Ag1 O1 Rb1 (space group I4/mmm), -1% biaxial strain in the (001) plane; DFT-r2SCAN (remark: doubtful); directionally averaged hole effective mass (harmonic mean): 3.791 m_0
Co4 Nb2 Ta1 Ti1 (space group Amm2), +1.6% uniaxial strain along [001], other dimensions held; DFT-PBEsol; average distance from each atom to its closest neighbor: 2.527 angstrom; minimum first-shell distance around Ti: 2.500 angstrom; longest Ti bond length in the first coordination shell: 2.878 angstrom
Mo6CaS8 (space group R-3), +1.6% uniaxial strain along [0001]; DFT-PBEsol; ΔE vs. the undeformed cell: 2.450 meV atom⁻¹; stress along the uniaxial loading direction (positive for tension): 2.772 GPa
tungsten diselenide (WSe2), 2D sheet; DFT-HSE06; calculated smallest valence-to-conduction band gap at the same k-point: 2.200 eV
Al1 B4 N4 P1 (space group Cm); DFT (LDA); calculated smallest valence-to-conduction band gap at the same k-point: 1.184 eV
Cs1 Nb1 O6 W1 (space group Imma); DFT-r2SCAN; V/N: 15.6 Å³/atom
manganese telluride (MnTe) (space group Fm-3m), at 3 GPa; DFT-PBE; V/N: 22.6 Å³/atom; vs measured: MnTe (P63/mmc) at ambient pressure: volume = 25.70 Å³/atom (300 K, diffraction)
Ni2 Ru1 Si4 W1 (space group Pm), at 6 GPa; DFT-r2SCAN; average DOS within approximately ±0.2 eV of the Fermi level: 0.339 states/eV per atom
O6 Sn1 Sr2 Zr1 (space group I4/m); DFT-PBEsol; V/N: 13.5 Å³/atom
cadmium fluoride (CdF2), 2D sheet, +0.8% uniaxial strain along a shortest lattice vector; DFT-r2SCAN; m_e*: 0.54 m_0
B4 Ta1 Zn1 (space group Pmmm), on the lattice of TaAlB4; DFT-PBE; DOS(E_F): 0.175 states/eV per atom; G_Hill: 139.1 GPa; polycrystalline Young's modulus (Hill): 356.0 GPa
Cu2 Ga1 In1 O4 (space group P-3m1), -1.2% uniaxial strain along [1-100]; DFT-PBEsol (remark: without LO-TO splitting); top zone-centre optical mode: 726 1/cm
HfZrN2 (space group P-3m1), +1.5% uniaxial strain along [11-20]; DFT-r2SCAN; unit-cell edge length a: 3.163 angstrom; cell parameter along the c axis: 10.88 angstrom; mass per unit volume: 10.39 g/cm³; average distance from each atom to its closest neighbor: 2.260 angstrom; minimum first-shell distance around N: 2.248 angstrom; longest N bond length in the first coordination shell: 2.310 angstrom
As1 Sc1 Se2 Te2 (space group P-6m2), on the lattice of ScPSe2Te2; rev-vdW-DF2; average DOS within approximately ±0.2 eV of the Fermi level: 0.725 states/eV per atom
Ge1 Si5 (space group Pmma), -2.4% uniaxial strain along [010]; Tersoff (force field); ΔE vs. the undeformed cell: 5.161 meV atom⁻¹; stress along the uniaxial loading direction (positive for tension): -3.307 GPa
hcp strontium (space group P63/mmc); DFT-PBEsol; aggregate shear-wave velocity V_S: 1.557 km s⁻¹; Debye temperature from elastic constants: 137.9 K; vs measured: Sr (Fm-3m): transverse speed of sound = 1520 m/s; Sr (fcc, Fm-3m): Debye temperature = 148 K
C1 Ge2 Si3 (space group P3m1), -1.5% biaxial strain in the (10-10) plane; revPBE; average DOS within approximately ±0.2 eV of the Fermi level: 0.130 states/eV per atom
h-ScN (space group P63/mmc); GW (G₀W₀@PBE); calculated E_gap: 1.54 eV; vs measured: ScN (Fm-3m): band gap = 0.9 eV
Ge1 Si3 W2 (space group Amm2), +1% uniaxial strain along [100]; MACE-MPA-0 (machine-learned potential); ΔE vs. the undeformed cell: 2.206 meV atom⁻¹; stress along the uniaxial loading direction (positive for tension): 5.061 GPa
C1 K2 S1 Sn2 (space group P3m1), +4.5% shear strain between [1-100] and [0001]; PET-MAD-S 1.6 (machine-learned potential); ΔE vs. the undeformed cell: 1.633 meV atom⁻¹; shear stress τ: 0.346 GPa
Al1 As1 Ga2 P2 (space group P3m1), -2.4% biaxial strain in the (0001) plane; DFT-PBEsol; m_e*: 0.34 m_0
Al3 Co4 Fe1 (space group P4/mmm); rev-vdW-DF2; calculated E_gap: 0.00 eV
Pt1 S4 Sn1 (space group C2/m); PBE+D3(BJ); G_Hill: 26.83 GPa; polycrystalline Young's modulus (Hill): 66.32 GPa; Voigt-Reuss-Hill Poisson ratio ν_VRH: 0.236
Hf1 O8 Ti1 W2 (space group P2/m), -2.4% biaxial strain in the (001) plane; DFT-PBEsol; calculated E_gap: 0.00 eV
antimony telluride (Sb2Te3), 2D sheet; DFT-PBEsol; average in-plane Young's modulus of the sheet: 59.17 N/m
molybdenum diboride (MoB2) (space group P6/mmm), on the lattice of VB2; DFT-r2SCAN; calculated E_gap: 0.00 eV; vs measured: unstrained MoB2 (hexagonal, P6/mmm): band gap = 0 eV (metallic, no gap)
Pb4 S1 Te3 (space group Cmmm); DFT-PBE; unit-cell edge length a: 7.812 angstrom; b-axis lattice constant: 11.77 angstrom; cell parameter along the c axis: 10.88 angstrom; mass per unit volume: 8.252 g/cm³; average distance from each atom to its closest neighbor: 3.129 angstrom
Ru2 Ta1 Ti1 (space group P4/mmm); DFT-r2SCAN; formation energy from the elements: -0.61 eV atom⁻¹
MgGeN2 (space group R3m), -1% biaxial strain in the (0001) plane; PET-OMAD-S (machine-learned potential); V/N: 11.8 Å³/atom
CsCl-type RuTi; DFT-PBE; average DOS within approximately ±0.2 eV of the Fermi level: 0.270 states/eV per atom; average Fermi velocity: 6.313 10⁵ m/s
SnBiSbTe4, sheet; DFT-PBE; electron affinity (EA): 4.35 eV
B1 Mo1 Ru2 V3 (space group Fd-3m); DFT-PBE; unit-cell edge length a: 11.46 angstrom